First-principles data

Q: What does DFT-HSE06 give for triclinic Mo3MgS4 (P1, no. 1)?
A: The theoretical least direct gap is 2.08 eV.

Task: estimate the DFT-r2SCAN result for trigonal Tl2O (thallium(I) oxide) (P-3m1, no. 164).
Answer: theoretical least direct gap 1.05 eV

Task: estimate the DFT-HSE06 result for rhombohedral PbNaCl3 (R-3, no. 148).
Answer: theoretical least direct gap 4.55 eV

Q: What does DFT-HSE06 give for rhombohedral Bi2LaO4Cl (R-3m, no. 166)?
A: The theoretical least direct gap is 4.14 eV.
Measurements on Bi2LaO4Cl (P21/c) find a band gap of 2.79 eV (powder, optical absorption edge).

Task: estimate the DFT-HSE06 result for trigonal ScLiS2 (P-3m1, no. 164).
Answer: theoretical least direct gap 3.46 eV

Task: estimate the r2SCAN+rVV10 result for monoclinic RbGeBr3 (rubidium germanium bromide) (P2_1, no. 4).
Answer: theoretical least direct gap 1.52 eV

Task: estimate the DFT-HSE06 result for β-bismuth monoiodide.
Answer: theoretical least direct gap 1.10 eV
Experiment gives it a band gap of 0.14 eV (ARPES on cleaved).

Q: What does DFT-HSE06 give for Th2(CN2)N2 (Cmce)?
A: The theoretical least direct gap is 3.66 eV and the theoretical band gap with spin-orbit coupling is 3.52 eV.

Q: What does DFT-HSE06 give for monoclinic Hg2As3I (C2/c, no. 15)?
A: The theoretical least direct gap is 1.47 eV.

Q: What does DFT-HSE06 give for rhombohedral Sn2PbBaO6 (R3, no. 146)?
A: The theoretical least direct gap is 3.12 eV and the density is 8.14 g/cm³.

Q: What does DFT-HSE06 give for Rb2PdO2 (Immm)?
A: The theoretical least direct gap is 3.05 eV.

Q: What does DFT-HSE06 give for hexagonal SbI3 (antimony triiodide) (P6_3/mmc, no. 194)?
A: The theoretical least direct gap is 2.78 eV.
In the lab, SbI3 (R-3) shows a band gap of 2.2 eV.

Q: What does DFT-HSE06 give for tetragonal Ba(N3)2 (barium azide) (I422, no. 97)?
A: The theoretical least direct gap is 5.31 eV.

Task: estimate the HSE06+D3 result for triclinic Ga4P4Se3S13 (P1, no. 1).
Answer: theoretical least direct gap 2.95 eV and density 3.22 g/cm³

Task: estimate the DFT-HSE06 result for tetragonal tin monoxide.
Answer: theoretical least direct gap 2.71 eV
Measurements on SnO (P4/nmm) find a smallest direct gap of 2.27 eV.

Task: estimate the DFT-HSE06 result for cubic Cs2HfI6 (cesium hafnium iodide) (Fm-3m, no. 225).
Answer: theoretical least direct gap 3.05 eV

Task: estimate the r2SCAN+rVV10 result for tetragonal KGe2Br5 (I4/mcm, no. 140).
Answer: theoretical least direct gap 2.37 eV

Task: estimate the DFT-HSE06 result for monoclinic TiO(SO4) (titanyl sulfate) (P2_1/c, no. 14).
Answer: theoretical least direct gap 5.00 eV

Task: estimate the DFT-HSE06 result for fluorite-type MgF2 (Fm-3m).
Answer: theoretical least direct gap 9.35 eV, density 3.44 g/cm³ and energy above competing phases 169 meV/atom
In the lab, MgF2 (P42/mnm) shows an optical gap of 11.8 eV (single crystal, approximate one-photon absorption edge). In the lab, MgF2 (tetragonal, P42/mnm) shows a density of 3.177 g/cm³ (single crystal, 298 K).

Task: estimate the DFT-PBEsol result for orthorhombic Nb2LaRbO7 (Ima2, no. 46).
Answer: theoretical least direct gap 2.41 eV

Task: estimate the DFT-HSE06 result for tetragonal La2PbS4 (I-42d, no. 122).
Answer: theoretical least direct gap 3.07 eV

Q: What does DFT-HSE06 give for rhombohedral Y2CS (R-3m, no. 166)?
A: The theoretical least direct gap is 0.74 eV.

Q: What does DFT-HSE06 give for tetragonal CuFeS2 (copper iron sulfide) (I-42d, no. 122)?
A: The theoretical least direct gap is 1.74 eV and the density is 4.08 g/cm³.
When CuFeS2 (I-42d) is measured, the density is 4.2 g/cm³ (tetragonal, 298 K). When CuFeS2 (I-42d) is measured, the smallest direct gap is 0.76 eV (film, spectroscopic ellipsometry).

Task: estimate the DFT-HSE06 result for monoclinic CuBi5S8 (C2/m, no. 12).
Answer: theoretical least direct gap 0.49 eV and theoretical band gap with spin-orbit coupling 0.19 eV

Q: What does DFT-HSE06 give for monoclinic Te2Cl (ditellurium chloride) (C2/m, no. 12)?
A: The theoretical least direct gap is 1.32 eV.

Q: What does r2SCAN+D4 give for monoclinic ordered Ag2I0.5Cl2.5 (C2/m, no. 12)?
A: The theoretical least direct gap is 0.81 eV.

Q: What does DFT-HSE06 give for cinnabar-type mercury selenide (P3_221, no. 154)?
A: The theoretical least direct gap is 1.62 eV.
Experimentally, HgSe (F-43m) has a band gap of 0.0 eV (zero-gap material).

Task: estimate the DFT-HSE06 result for CdAsP (I212121).
Answer: theoretical least direct gap 1.75 eV

Task: estimate the DFT-HSE06 result for trigonal Zr2NaS3Cl3 (P31m, no. 157).
Answer: theoretical least direct gap 3.79 eV

Task: estimate the DFT-HSE06 result for trigonal Bi2Mn2Mg (P-3m1, no. 164).
Answer: theoretical least direct gap 0.68 eV

Task: estimate the DFT-HSE06 result for kaolinite Al2Si2O9H4.
Answer: theoretical least direct gap 7.17 eV

Task: estimate the DFT-HSE06 result for Sr2GeTeSe3 (Ama2).
Answer: theoretical least direct gap 2.33 eV